We ran MS2 on orthorhombic Cu3PdLa2 in Pmm2 (remark: doubtful: it includes the strain energy of another functional's geometry) and found that its ΔH_f is -0.3 eV atom⁻¹.
We ran DFT-LDA on cubic NiCo3 in Pm-3m (at 1.5 GPa) and found that its total magnetic moment per atom is 1.3 μB/atom.
When rhombohedral HgNa3F6 in R3 (at 16 GPa) is calculated with PET-MAD-S 1.6 (machine-learned potential) (remark: without LO-TO splitting), the top zone-centre optical mode is 513 1/cm.
We ran PET-OMAD-S (machine-learned potential) on monoclinic Mg2Sr3BaP4 in Cm and found that its G_VRH is 26.11 GPa, its VRH Young's modulus is 64.95 GPa, its maximum zone-centre vibrational frequency of the computational cell is 314.4 1/cm, its Poisson's ratio (Hill) is 0.244, its longitudinal sound velocity v_l (polycrystalline) is 4.688 km s⁻¹ and its polycrystalline transverse sound velocity is 2.728 km s⁻¹.
When rhombohedral AlZnAsSe in R3m is calculated with BEEF-vdW (remark: without LO-TO splitting), the top zone-centre optical mode is 351 1/cm.
We ran r2SCAN meta-GGA on monoclinic Bi4ZrHf3Y4 in C2/m and found that its mean distance between the bismuth site and the 9 closest atoms is 3.140 Å.
We ran r2SCAN meta-GGA on hexagonal ordered Sc2In0.5Al0.5 in P-6m2 (+1.5% shear strain between [0001] and [1-100]) (remark: without LO-TO splitting) and found that its top zone-centre optical mode is 286 1/cm.
When orthorhombic Sn2PtCdO6 in Cmmm (at 1.5 GPa) is calculated with r2SCAN meta-GGA, the calculated band gap is 0.0 eV.
When orthorhombic RhCoIr2Ba2B4 in C222 is calculated with r2SCAN+rVV10, the volume per atom is 17 Å³ per atom.
When tetragonal ZnCu2Au in P4/mmm is calculated with DFT (PBEsol), the ΔH_f is -0.1 eV atom⁻¹.
We ran SevenNet-0+D3(BJ) (machine-learned potential) on rhombohedral ZrCaO3 in R3c and found that its frequency of the lowest Γ-point optical mode (negative values denote imaginary frequencies) is 170.8 1/cm.
When rhombohedral FeBiO3 in R3c is calculated with PET-OMat-S (machine-learned potential), the volume per atom is 13 Å³ per atom. Experiment gives FeBiO3 (R3c) a volume of 12.48 Å³/atom (diffraction).
When monoclinic AlScCs2Te4 in C2 (+3% biaxial strain in the (001) plane) is calculated with DD-r2SCANH, the calculated minimum direct band gap is 3.813 eV.
We ran GFN1-xTB (tight binding) on orthorhombic NbSi4C2Ge3 in Imm2 and found that its density of states N(E) averaged over approximately E_F ± 0.2 eV is 0.805 states/eV per atom.
We ran GW (G₀W₀@r2SCAN) on cristobalite-type BAsO4 in I-4 (-1.2% biaxial strain in the (110) plane) and found that its calculated minimum direct band gap is 8.445 eV.
When Cs2AuCdI in P4/nmm (at 6 GPa) is calculated with r2SCAN meta-GGA, the frequency of the lowest Γ-point optical mode (negative values denote imaginary frequencies) is 15.97 1/cm.
We ran optPBE-vdW on hexagonal AlKPH in P6_3mc and found that its volume per atom is 21 Å³ per atom.
We ran PET-OMAD-S (machine-learned potential) on tetragonal InTlCu2Se4 in I-4 and found that its polycrystalline transverse sound velocity is 1.721 km s⁻¹ and its θ_D^el is 198.1 K.
When PbGe2Te3 in Cm (-2% biaxial strain in the (001) plane) is calculated with DFT-LDA, the strain-induced change in total energy is 3.865 meV/atom and the average in-plane normal stress (+ tensile, − compressive) is -1.171 GPa.
When orthorhombic NbZrB4 in Pmma (2 + 2 superlattice) is calculated with PET-OMat-S (machine-learned potential), the G_VRH is 206.7 GPa, the VRH Young's modulus is 484.3 GPa, the Poisson's ratio (Hill) is 0.172, the longitudinal sound velocity v_l (polycrystalline) is 9.017 km s⁻¹, the polycrystalline transverse sound velocity is 5.677 km s⁻¹ and the θ_D^el is 869.0 K.
When orthorhombic AlV2 in Cmcm (+1% biaxial strain in the (010) plane) is calculated with DFT (PBEsol) (remark: without LO-TO splitting), the top zone-centre optical mode is 388 1/cm.
When Sb2Se3S in Cm is calculated with MS1, the CBM effective mass is 0.27 m_0.
We ran r2SCAN meta-GGA on orthorhombic Si3CSn2 in Imm2 (+1.5% biaxial strain in the (100) plane) and found that its frequency of the lowest Γ-point optical mode (negative values denote imaginary frequencies) is 66.77 1/cm.
We ran rigid-ion Morse (force field) on Sr2ZrTiO6 in C2/m (-0.8% biaxial strain in the (001) plane) and found that its volume per atom is 13 Å³ per atom.
When orthorhombic PtRhLu in Imma is calculated with DFT (PBEsol), the density of states N(E) averaged over approximately E_F ± 0.2 eV is 0.884 states/eV per atom, the G_VRH is 78.57 GPa, the VRH Young's modulus is 207.0 GPa, the orientationally averaged unscreened plasma frequency is 4.315 eV, the mean ρ_0 × λ over crystal directions is 11.01 10⁻¹⁶ Ω m² and the Poisson's ratio (Hill) is 0.317.
We ran rVV10 on orthorhombic GaInO3 in Cmc2_1 (-0.75% uniaxial strain along [100]) and found that its calculated minimum direct band gap is 1.266 eV. In the lab, unstrained GaInO3 (β-Ga2O3 type, C2/m) shows a band gap of 3.3 eV (approximate).
We ran r2SCAN+SOC on tetragonal ZnCuAgSiSe4 in I-4 (-0.5% biaxial strain in the (100) plane) and found that its calculated band gap is 0.7 eV.
When Sn2Si2Ge3C in Cmm2 is calculated with DFT-LDA, the volume per atom is 20 Å³ per atom.
When monoclinic Tl3Ag3Te5Se in Cm is calculated with HSE06 hybrid DFT, the volume per atom is 27 Å³ per atom.
When monoclinic CuMnAu4 in P2/m is calculated with HSE06 hybrid DFT, the density of states N(E) averaged over approximately E_F ± 0.4 eV is 0.250 states/eV per atom, the spin polarisation in the vicinity of the Fermi level is -10.27 % and the maximum site-projected spin moment is 4.522 μB.
We ran r2SCAN meta-GGA on rhombohedral CuBaGe2 in R-3m and found that its room-temperature resistivity is 30 μΩ cm.
When trigonal ordered Sn0.5Ge0.5 in P3m1 (+1.5% biaxial strain in the (11-20) plane, other dimensions held) is calculated with DFT (PBEsol), the frequency of the lowest Γ-point optical mode (negative values denote imaginary frequencies) is 34.77 1/cm.